MoTe₄W in P-6m2, no. 187 by DFT (LDA) → electron effective mass m* 0.50 m_0
HfO₈Zr₃ in P-4m2, no. 115 by DFT (r2SCAN) → electron effective mass m* 0.90 m_0
Ag3Cl2Br in P-6m2 by PBE+D3(BJ) → electron effective mass m* 0.23 m_0
AsIn₅P₄ in Imm2, no. 44 by DFT-PBE (remark: doubtful: the gap is so narrow that the bands may be inverted) → electron effective mass m* 0.02 m_0
ZnO in R-3m by r2SCAN+D3(BJ) → electron effective mass m* 0.22 m_0 [observed: ZnO (phase not stated): electron mass 0.24 m_e (single crystal, bare mass, above LO phonon frequency, Faraday effect)]
WMoSe4 in P-6m2, -1.2% biaxial strain in the (0001) plane by PBE+D3(BJ) → electron effective mass m* 0.45 m_0
GaN₃Y₂ in P3m1, no. 156 by r2SCAN+rVV10 → electron effective mass m* 0.21 m_0
O₈Sn₇Zn in Pmm2, no. 25, biaxially strained by -1% in the (001) plane by PBE+D3(BJ) → electron effective mass m* 0.36 m_0
O₈Ti₃Zr in C222, no. 21, applied [100]–[010] shear of +3.6% by DFT-PBE (remark: doubtful: the cells may differ in a second way, such as a distortion that only some of them made, so their differences needn't come from the stated change) → electron effective mass m* 0.72 m_0
GaN in P6₃/mmc, no. 194 by rVV10 → electron effective mass m* 0.17 m_0 [observed: GaN (P63mc): electron mass 0.22 m_e (300 K, experimental literature value)]
Ga₅InS₂Se₄ in Cm, no. 8, biaxially strained by +3.6% in the (100) plane by PBE+D3 → electron effective mass m* 0.12 m_0
cubic O₃SrZr in Pm-3m, no. 221, external pressure of 7.5 GPa by PW91 → electron effective mass m* 0.49 m_0
27R-CSi in R3m, no. 160, -1.6% axial strain in the [11-20] direction by DFT-PBEsol → electron effective mass m* 0.39 m_0 [observed: unstrained CSi (α, P63mc): electron mass 0.6 m_e (averaged effective mass)]
GeO₄Sn in Pmn2₁, no. 31, +1% axial strain in the [100] direction by revPBE+D3 → electron effective mass m* 0.16 m_0
Hf₂O₁₀Zr₃ in C2/m, no. 12 by DFT (LDA) → electron effective mass m* 0.81 m_0
BaO₆PbSnTi in I-4, no. 82 by DFT-PBEsol → electron effective mass m* 0.48 m_0
O₄SiSn in P2, no. 3, biaxially strained by +2% in the (001) plane by DFT-PBE → electron effective mass m* 0.54 m_0
O₂Sb₂Te in R3m, no. 160 by DFT-PBEsol (remark: doubtful: the gap is so narrow that the bands may be inverted) → electron effective mass m* 0.32 m_0
CdMgTe₂ in P3m1, no. 156 by PBE+D3(BJ) → electron effective mass m* 0.12 m_0
AgF₆Na₅ in P2/m, no. 10, +2.4% axial strain in the [100] direction by DFT (LDA) → electron effective mass m* 0.68 m_0
CsO₂Y in P6₃/mmc, no. 194 by DFT-PBEsol → electron effective mass m* 0.45 m_0
rock-salt AgCl in Fm-3m, +1% biaxial strain in the (001) plane by GFN1-xTB (tight binding) → electron effective mass m* 0.76 m_0 [observed: unstrained AgCl (Fm-3m): electron mass 0.302 m_e]
Hg2Mn3O8 in C2/m by DFT-PBE → electron effective mass m* 1.36 m_0
mullite-type Al₄Bi₂O₉ by DFT-PBE → electron effective mass m* 0.58 m_0
B₃O₆Sb in C2, no. 5 by LAK → electron effective mass m* 0.82 m_0
calcio-olivine (Ca₂O₄Si), biaxially strained by -4.5% in the (001) plane by DFT (r2SCAN) → electron effective mass m* 0.59 m_0
CdHg₂Te₄Zn in Pmm2, no. 25 by DFT (r2SCAN) → electron effective mass m* 0.03 m_0
MgO₂Zn in P3m1, no. 156, (0001) plane strained biaxially by +1.6%, remaining dimensions unchanged by DFT-PBE → electron effective mass m* 0.25 m_0
K₆Se₄Zn in P6₃mc, no. 186, biaxially strained by -1.5% in the (0001) plane by DFT (r2SCAN) → electron effective mass m* 0.32 m_0
PtS₄Zr in P2/m, no. 10, biaxially strained by -1% in the (100) plane by PBE+rVV10L → electron effective mass m* 0.42 m_0
β-BiI, (100) plane strained biaxially by +3.6%, remaining dimensions unchanged by PBE+D3(BJ) → electron effective mass m* 0.14 m_0 [observed: BiI (C2/m): electron mass 0.15 m_e (2.6e+18 carriers per cm³, in the basal plane, Shubnikov-de Haas cyclotron mass)]
β-GaSe in P6₃/mmc, no. 194, applied [1-100]–[0001] shear of +2.25% by DFT (LDA) → electron effective mass m* 0.10 m_0 [observed: unstrained GaSe (hexagonal, P63/mmc): electron mass 0.5 m_e (in the basal plane)]